Calculated properties

Within AM05, orthorhombic ordered W$_{0.5}$Mo$_{0.5}$ (Cmmm, orthorhombic) (uniaxial strain ε = +0.8% along [001]) (remark: without LO-TO splitting) is found to have a highest optical phonon frequency at Γ of 253 cm-1.

orthorhombic In$_3$GaNAs$_3$ (Pmm2, orthorhombic) was studied in PBE+D3, where its calculated band gap equals 0.0 eV.

monoclinic FeCo$_2$Ni (C2/m, monoclinic) (uniaxial strain ε = +1.5% along [010]) was studied in DFT (PBE), where its net spin moment equals 1.7 μ_B/atom.

Within DFT (PBEsol), GaAl2N3 (Cmc21) (-2.4% biaxial strain in the (001) plane, other dimensions held) is found to have a frequency of the lowest Γ-point optical mode (negative values denote imaginary frequencies) of 130.6 cm-1 and an average electronic part of the relative permittivity of 4.853.

tetragonal CaLaAlO$_4$ (I4mm, tetragonal) was studied in DFT (PBE), where its volume per atom equals 12 Å³/atom.

trigonal ZnHgSSe (P3m1, trigonal) (under 0.5 GPa) was studied in PET-OMAD-S (machine-learned potential), where its volume per atom equals 24 Å³/atom.

trigonal HfVSe$_4$ (P-3m1, trigonal) (+1% equibiaxial strain in (0001)) was studied in DFT (PBE), where its net spin moment equals 0.2 μ_B/atom.

Within PET-OMAD-S (machine-learned potential), orthorhombic Au$_3$Cu$_4$ (Imm2, orthorhombic) (-1% equibiaxial strain in (001)) is found to have an energy difference ΔE with respect to the unstrained lattice of 1.028 meV/atom and a mean biaxial stress (tension positive) of -1.175 GPa.

Within WC, tetragonal SnCuO$_2$ (P4mm, tetragonal) is found to have a density of electronic states g(E) within roughly 0.2 eV on either side of the Fermi level of 0.389 states/eV per atom and a mean Fermi speed of 3.512 10⁵ m/s.

Experiment gives SnO2 (cassiterite, P42/mnm) a density of 6.992 g/cm³ (299 K, X-ray diffraction). Within DFT (PBEsol), hexagonal SnO$_2$ (P6$_4$22, hexagonal) is found to have a ρ of 3.680 g/cm3, a mean distance to the closest neighbouring atom of 1.934 Å, a length of lattice vector a of 5.980 Å, a lattice parameter c of 6.588 Å and a mean distance d$_{avg}$ of the 4 nearest atoms from the Sn site of 1.934 Å.

Within rev-vdW-DF2, WHf2MoS5Se3 (Pm) (remark: doubtful: it includes the strain energy of another functional's geometry) is found to have an enthalpy of formation of -1.1 eV per atom.

Within HSE06 hybrid DFT, an atomically thin sheet of ZrTe$_5$ (isotropic in-plane strain of +0.75%) (remark: doubtful: the step to a band edge, which was taken from another method's bands, may not hold here) is found to have a calculated band gap of 0.0 eV.

orthorhombic Sr$_2$HfTiO$_6$ (Amm2, orthorhombic) (uniaxial strain ε = -3% along [010]) was studied in MACE-MPA-0 (machine-learned potential), where its volume per atom equals 13 Å³/atom.

In experiments on KZnF3 (Pm-3m), the highest zone-centre phonon is 440 cm⁻¹ (cubic perovskite, highest of three infrared-active f1u modes, infrared absorption). cubic perovskite KZnF$_3$ was studied in r2SCAN meta-GGA (remark: without LO-TO splitting), where its highest optical phonon frequency at Γ equals 425 cm-1.

Within DFT (PBEsol), trigonal YScN$_2$ (P3m1, trigonal) (+1% equibiaxial strain in (0001)) is found to have an ε$_{zz}$ (z normal to the (0001) plane) of -0.490 %.

hexagonal Zr$_2$Mo$_2$C$_3$Si (P6$_3$mc, hexagonal) (uniaxial strain ε = -1% along [0001]) was studied in r2SCAN meta-GGA, where its calculated band gap equals 0.0 eV.

In the lab, unstrained Ba2ZrTiO6 (alloy, Pm-3m) shows a band gap of 3.3 eV (diffuse reflectance). Within GW (G0W0 from PBE), cubic Ba$_2$ZrTiO$_6$ (Fm-3m, cubic) (+1.5% equibiaxial strain in (001)) is found to have a calculated band gap of 3.7 eV.

orthorhombic ordered Zr$_{0.25}$Ti$_{0.75}$O$_2$ (Cmmm, orthorhombic) was studied in r2SCAN+D3(BJ)-ATM (remark: without LO-TO splitting), where its highest optical phonon frequency at Γ equals 811 cm-1.

trigonal Pd$_3$P$_2$S$_8$ (P-3m1, trigonal) (uniaxial strain ε = +1.5% along [1-100]) was studied in PBE+D3(BJ), where its conduction-band effective mass equals 1.10 m_e.

monoclinic Na$_4$ZrCO$_6$ (C2, monoclinic) (+3% equibiaxial strain in (010), other strain components zero) was studied in DFT (PBE) (remark: doubtful), where its hole effective mass (harmonic mean over directions) equals 6.223 m_e.

Within DFT (PBEsol), tetragonal Ga$_2$AlAs$_3$ (I-4m2, tetragonal) is found to have a Voigt–Reuss–Hill shear modulus of 41.79 GPa, a polycrystalline Young's modulus (Hill) of 104.7 GPa, a C$_{11}$ of 133.9 GPa, a C$_{12}$ of 26.08 GPa and a C$_{13}$ of 51.14 GPa.

Within PBEsol+SOC, rock-salt SrTe (Fm-3m, cubic) (+1.6% equibiaxial strain in (001)) is found to have a hole effective mass (harmonic mean over directions) of 0.296 m_e.

Within r2SCAN meta-GGA, AlB2-type TiB2 (P6/mmm) (-1% biaxial strain in the (11-20) plane) is found to have a density of electronic states g(E) within roughly 0.2 eV on either side of the Fermi level of 0.121 states/eV per atom, an energy difference ΔE with respect to the unstrained lattice of 3.741 meV/atom and a mean biaxial stress (tension positive) of -6.823 GPa.

tetragonal ZrOS (-1.2% equibiaxial strain in (110)) was studied in r2SCAN meta-GGA, where its conduction-band effective mass equals 0.42 m_e.

Ti3N2O3 (Cm) (+1% biaxial strain in the (010) plane) was studied in DFT (PBE), where its hole effective mass (harmonic mean over directions) equals 0.995 m_e, its energy difference ΔE with respect to the unstrained lattice equals 1.790 meV/atom and its mean biaxial stress (tension positive) equals 2.647 GPa.

Within r2SCAN meta-GGA, hexagonal LiCuS (P6$_3$/mmc, hexagonal) (+2% equibiaxial strain in (0001)) (remark: without LO-TO splitting) is found to have a highest optical phonon frequency at Γ of 356 cm-1.

In the lab, unstrained AlN (hcp, P63mc) shows a = 3.11, c = 4.975 Å. In the lab, unstrained AlN (wurtzite, P63mc) shows a density of 3.26 g/cm³ (300 K). Within DFT (PBEsol), 2H-AlN (uniaxial strain ε = -2.4% along [11-20]) is found to have a length of lattice vector a of 3.112 Å, a lattice parameter c of 5.008 Å, a ρ of 3.294 g/cm3, a mean distance to the closest neighbouring atom of 1.879 Å, a minimum first-shell distance around N of 1.879 Å and a longest N–neighbour distance in the first coordination sphere of 1.900 Å.

trigonal CaPb$_2$PSb (P3m1, trigonal) was studied in DFT (PBE), where its volume per atom equals 32 Å³/atom.

Within r2SCAN meta-GGA, rhombohedral PbCdSeTe (R3m, rhombohedral) (remark: doubtful: the gap is so narrow that the bands may be inverted) is found to have a conduction-band effective mass of 0.18 m_e.

Within DFT (PBE), cubic CsMnF$_3$ (Pm-3m, cubic) (remark: not the ground state) is found to have a K$_0$ of 59 GPa.

Within MACE-MPA-0 (machine-learned potential), HfNbTi2O8 (Pmmm) (at 16 GPa) is found to have a volume per atom of 11 Å³/atom.

monoclinic BiGaS$_3$ (P2$_1$/m, monoclinic) was studied in DFT (PBEsol), where its volume per atom equals 26 Å³/atom.